DFT results

GW (G0W0 from PBE) predicts that ordered Ga₀.₅Al₀.₅As (space group P3m1, #156) (under 2 GPa) has a calculated minimum direct band gap of 1.648 eV.
r²SCAN+D3(BJ) predicts that ordered In₀.₅Al₀.₅N (space group P3m1, #156) has a calculated minimum direct band gap of 1.354 eV. When In0.5Al0.5N (alloy, wurtzite, P63mc) is measured, the optical gap is 2.56 eV (film, sputtered on sapphire, degenerate n-type 10^20-10^21 cm-3, Burstein-Moss shifted).
GFN1-xTB (tight binding) predicts that moissanite-6H (SiC) (+0.8% (112̄0) biaxial strain) has a calculated minimum direct band gap of 2.928 eV. When unstrained SiC (3C, F-43m) is measured, the smallest direct gap is 5.8 eV (X5v-X1c critical point transition, assigned with band calculation, reflectivity).
HSE06@PBE gives SiSe₂ (space group P4₁2₁2, #92) a calculated minimum direct band gap of 2.952 eV.
GGA-PBEsol predicts that B3 BeTe has a calculated minimum direct band gap of 3.588 eV. When it is measured, the smallest direct gap is 4.1 eV (298 K).
HSEsol gives GeC (space group R3̄m, #166) (uniaxial strain ∥ [11̄00]: +3%, transverse dimensions constant) a calculated minimum direct band gap of 2.072 eV.
HSE06 predicts that tetragonal perovskite PbTiO₃ (-1.6% (001) biaxial strain) has a calculated minimum direct band gap of 3.913 eV.
HSE06@PBE gives MgZnSSe (space group P3m1, #156) (under 6 GPa) a calculated minimum direct band gap of 3.009 eV.
GW (G0W0 from PBE) predicts that antifluorite Na₂Te (under 6 GPa) has a calculated minimum direct band gap of 4.206 eV.
GGA-PBEsol predicts that 3R-CuRhO₂ has a calculated minimum direct band gap of 0.989 eV.
HSE06@PBE predicts that chalcopyrite NaPN₂ (space group I4̄2d, #122) (+1.5% (001) biaxial strain) has a calculated minimum direct band gap of 6.266 eV.
GW (G0W0 from PBEsol) gives alpha-BeO a calculated minimum direct band gap of 10.37 eV. As measured, it has a band gap of 10.6 eV.
HSE06@PBE gives hexagonal diamond Si (space group P63/mmc) (+2% biaxial strain in the (0001) plane) a calculated minimum direct band gap of 1.301 eV. Experimentally, unstrained Si (Fd-3m) has a smallest direct gap of 3.29 eV (single crystal, 300 K, low-field Schottky-barrier electroreflectance).
GGA-PBE gives stishovite (SiO₂) (+2% uniaxial deformation along [110]) a calculated minimum direct band gap of 5.209 eV. As measured, unstrained SiO2 (P42/mnm) has an optical gap of 8.75 eV (single crystal, 290 K, optical absorption threshold).
GLLB-SC predicts that zinc-blende InP (space group F-43m) (+2% biaxial strain in the (110) plane) has a calculated minimum direct band gap of 1.051 eV. Measurements on unstrained InP (zincblende, F-43m) find a band gap of 1.42 eV (0 K).
GW (G0W0 from PBEsol) gives C (space group Fd3̄m, #227) (-1% (001) biaxial strain) a calculated minimum direct band gap of 7.283 eV. As measured, unstrained C (Fd-3m) has a smallest direct gap of 7.3 eV (ultraviolet reflectance with Kramers-Kronig analysis).
GW (G0W0 from PBEsol) gives ScInAlN₃ (space group P3m1, #156) (+1% uniaxial deformation along [0001]) a calculated minimum direct band gap of 3.489 eV.
GGA-PBE gives beta-Li₃Sb (+1.6% uniaxial deformation along [110]) a calculated minimum direct band gap of 2.162 eV. As measured, Li3Sb (Fm-3m) has a smallest direct gap of 3.1 eV (film, optical).
PBE0@PBE predicts that cubic CaF₂ (ε_biax = +4.5% in the (001) plane, all other strains zero) has a calculated minimum direct band gap of 9.815 eV. In the lab, unstrained CaF2 (Fm-3m) shows a smallest direct gap of 12.1 eV (far-UV reflectance).
GW (G0W0 from LDA) predicts that B3 ZnO has a calculated minimum direct band gap of 2.162 eV. Experimentally, it has a band gap of 3.27 eV (zinc blende).
HSEsol gives marcasite-type FeSe₂ (space group Pnnm, #58) a calculated minimum direct band gap of 2.051 eV.
HSE06 predicts that Al₃NP₂ (space group P3m1, #156) has a calculated minimum direct band gap of 0.844 eV.
GW (G0W0 from PBE) gives cubic BN (+2% (110) biaxial strain) a calculated minimum direct band gap of 10.39 eV. Measurements on BN (hexagonal (h-BN), P63/mmc) find a smallest direct gap of 6.45 eV (film, doped, 300 K, photocurrent excitation spectroscopy).
HSE06@PBE gives rock-salt BaS (space group Fm-3m) (at 1 GPa) a calculated minimum direct band gap of 3.094 eV. Experiment gives BaS (NaCl structure, Fm-3m) at ambient pressure a smallest direct gap of 3.94 eV (2 K, at X).